First-principles data

r2SCAN meta-GGA predicts that NbTi3C4 (Pm-3m) has a density of states within about 0.4 eV of the Fermi level of 0.225 states/eV per atom, a shear modulus (Hill average) of 201.8 GPa, a Young's modulus (Hill average) of 487.4 GPa, a Poisson's ratio (Hill average) of 0.208, a longitudinal speed of sound in a polycrystal of 9.833 km/s and a transverse speed of sound in a polycrystal of 5.973 km/s. Experiment gives Ti0.75Nb0.25C (alloy, Fm-3m) a Young's modulus of 497 GPa (nanoindentation).
DFT (PBE) gives a neutral vacancy on the aluminum sublattice (next to 4 Ag and 8 Al) in Al3Ag (C2/m) (36-atom supercell) a density of states within about 0.4 eV of the Fermi level of 0.380 states/eV per atom.
r2SCAN meta-GGA gives a zirconium atom occupying a tantalum lattice site in Mo2W3Ta (Cm) (16.7% Zr doping) (remark: doubtful: the average over energy may be far from the value at the Fermi level itself, and can even change the other way) a density of states within about 0.4 eV of the Fermi level of 0.436 states/eV per atom.
r2SCAN meta-GGA predicts that neutral antisite niobium on the titanium sublattice (site 2 of 2) in NbTi4N5 (R-3m) (40-atom supercell) has a density of states within about 0.4 eV of the Fermi level of 0.398 states/eV per atom.
DFT (PBE) predicts that GaInP2 (C2/m) has a density of states within about 0.4 eV of the Fermi level of 0.466 states/eV per atom.
DFT (PBE) gives Cd5ZnP2Bi2 (Cmmm) a density of states within about 0.4 eV of the Fermi level of 0.164 states/eV per atom.
DFT (PBE) gives TiTaTe4 (P-3m1) a density of states within about 0.4 eV of the Fermi level of 0.538 states/eV per atom.
DFT (PBEsol) gives an antimony atom occupying a silicon lattice site in RuLaSi (P4/nmm) (sublattice concentration 1/8) a density of states within about 0.4 eV of the Fermi level of 0.671 states/eV per atom.
rSCAN predicts that L12 Pt3Pd (remark: doubtful) has a density of states within about 0.4 eV of the Fermi level of 1.495 states/eV per atom.
r2SCAN meta-GGA gives a neutral vacancy on the indium sublattice (next to 8 Ta) in In5Ta6 (P63/mmc) (44-atom supercell) (remark: doubtful: the average over energy may be far from the value at the Fermi level itself, and can even change the other way) a density of states within about 0.4 eV of the Fermi level of 0.488 states/eV per atom.
DFT (PBE) gives a nitrogen atom occupying a sulfur lattice site (site 4 of 4) in PtSSe (P3m1) (25% N doping) a density of states within about 0.4 eV of the Fermi level of 0.258 states/eV per atom.
TPSS gives Si3C2Ge (Pmm2) a density of states within about 0.4 eV of the Fermi level of 0.130 states/eV per atom.